## Sr4Cr2C (space group I4_1/amd, No. 141)
AM05 results
remark: not the ground state
magnetization M: 1.53 μB per atom

## In2Si2O7 (space group C2/m, No. 12), +0.8% uniaxial strain along [001]
r2SCAN results
CBM effective mass: 0.38 m_e

## Au5NiSb (space group P4/mmm, No. 123), on the lattice of Au5NiAs
PBEsol results
remark: doubtful
S-wave velocity of the polycrystalline material: 1.470 km/s
Debye temperature from elastic constants: 191.9 K

## Cu3AgAl3 (space group P1, No. 1), P1 order with 50% unlike pairs
EAM (force field) results
atomic volume: 15.0 Å3/atom

## Rb2MgMnF6 (space group P4/mmm, No. 123)
PBEsol+U results
remark: not the ground state
magnetization M: 0.50 μB per atom

## Ga3Al2P4As (space group R3m), +1% biaxial strain in the (0001) plane
TPSS results
harmonic mean of the directional hole effective masses: 0.239 m_e
energy difference ΔE with respect to the unstrained lattice: 2.178 meV atom⁻¹
mean in-plane stress σ_∥ (positive = tensile): 1.755 GPa

## PtNi3Al4 (space group Im-3m, No. 229)
MACE-MPA-0 (machine-learned potential) results
atomic volume: 12.8 Å3/atom

## TiCo2Ga (space group Fm-3m, No. 225)
GAM results
bulk elastic modulus: 167 GPa

## Ba2TcSe4 (space group I4/mmm, No. 139)
PBEsol results
ΔH_f: -1.16 eV/atom

## BaLaS2F (space group P4/nmm)
r2SCAN results
ΔH_f: -2.96 eV/atom

## MnP-type MoAs (space group Pnma), +4.5% shear strain between [001] and [010]
rMS-RPBEl results
theoretical E_gap: 0.00 eV

## Cr3Pt4 (space group I4/mmm, No. 139), on the lattice of Cr3Rh4
PBEsol results
near-Fermi-level density of states (DOS, window half-width ≈ 0.2 eV): 1.059 states/eV per atom

## CsMg2Hg2As3 (space group Pmmm, No. 47)
SevenNet-l3i5 (machine-learned potential) results
ΔH_f: -0.36 eV/atom

## HfVBr6 (space group P-31m, No. 162), spins up-up-down
TASK results
magnetization M: 0.12 μB per atom

## Mo2RuNiSi2 (space group R3m)
SOGGA11 results
magnetization M: 0.00 μB per atom

## C10H14N4O3 (space group P-1, No. 2), at 2 GPa
rVV10 results
CBM effective mass: 1.49 m_e

## RbCo2Se2 (space group I4/mmm, No. 139)
LDA results
near-Fermi-level density of states (DOS, window half-width ≈ 0.2 eV): 0.880 states/eV per atom
spin polarization near E_F: 28.24 %
maximum local spin moment: 0.630 μ_B
magnetocrystalline anisotropy energy E_MCA (positive favors an easy axis): -0.167 meV atom⁻¹
magnetocrystalline anisotropy energy density (positive for an easy axis): -1.417 MJ/m³
m_L (most magnetic element): 0.017 μ_B
experimental value: ordered moment 0.59 μB (single crystal, for Co, SQUID-VSM magnetisation)

## Hf2GeSiO8 (space group I-4), +0.5% biaxial strain in the (001) plane
r2SCAN results
atomic volume: 10.0 Å3/atom

## MoMnFeGa (space group F-43m, No. 216)
HSE12 results
remark: doubtful
theoretical E_gap: 0.34 eV

## MgRuCo2C (space group P4/mmm, No. 123), +3% biaxial strain in the (001) plane, other dimensions held
PBEsol results
magnetization M: 0.39 μB per atom

## FeIr3 (space group Pm-3m, No. 221)
PBEsol+DMFT results
remark: not the ground state
largest screened d-shell local moment in the paramagnetic phase: 0.763 μ_B
instantaneous d-shell moment (maximum over sites): 2.022 μ_B
quasi-particle mass in units of the bare band mass: 1.379

## Cu4As6N12O (space group I-43m, No. 217), at 9 GPa
PET-OMat-S (machine-learned potential) results
atomic volume: 12.3 Å3/atom

## Al3NiPt (space group P3m1)
LDA results
ΔH_f: -0.83 eV/atom

## Hf4Zr4CN (space group C2/m)
optPBE-vdW results
near-Fermi-level density of states (DOS, window half-width ≈ 0.2 eV): 0.805 states/eV per atom

## ordered Ga0.75Al0.25N (space group P3m1, No. 156), -1.6% uniaxial strain along [0001]
r2SCAN results
harmonic mean of the directional hole effective masses: 0.609 m_e
energy difference ΔE with respect to the unstrained lattice: 3.325 meV atom⁻¹
stress along the uniaxial loading direction (positive for tension): -5.774 GPa

## Heusler Co2MnGa (space group Fm-3m, No. 225)
rVV10 results
ΔH_f: -0.22 eV/atom
experimental value: formation enthalpy -120 kJ/mol (powder, 298 K, high-temperature direct synthesis calorimetry)

## La4Tl2O (space group I4/mmm, No. 139)
MACE-MPA-0 (machine-learned potential) results
remark: without LO-TO splitting
highest Γ-point phonon frequency: 245 cm^-1

## C14H30Cl2N4O8 (space group P1), at 2 GPa
rVV10 results
a-axis length: 6.510 Å
unit cell dimension b: 8.307 Å
unit cell dimension c: 8.381 Å
ρ: 1.705 g/cm³
mean nearest-neighbour distance: 1.163 Å
minimum first-shell coordination distance d_min of Cl: 1.462 Å
experimental value: C14H30Cl2N4O8 (P1): a = 6.733, b = 8.652, c = 8.876 Å (single crystal, 298 K, single-crystal XRD, on the paper's own axes)

## TaNbN (space group Cm, No. 8), -0.75% biaxial strain in the (001) plane
PBEsol results
near-Fermi-level density of states (DOS, window half-width ≈ 0.2 eV): 0.365 states/eV per atom
mean in-plane stress σ_∥ (positive = tensile): -3.581 GPa

## Ta3Mn8Cd (space group P3m1)
HSE06 results
near-Fermi-level density of states (DOS, window half-width ≈ 0.4 eV): 0.462 states/eV per atom
spin polarization near E_F: -13.17 %
maximum local spin moment: 3.393 μ_B

## Ti3Ni3PtP4 (space group Cm, No. 8)
r2SCAN results
average distance from the P site to its first coordination shell: 2.543 Å

## PtCuPTe2 (space group Cmc2_1, No. 36), -2% biaxial strain in the (100) plane
PET-OMat-S (machine-learned potential) results
atomic volume: 21.6 Å3/atom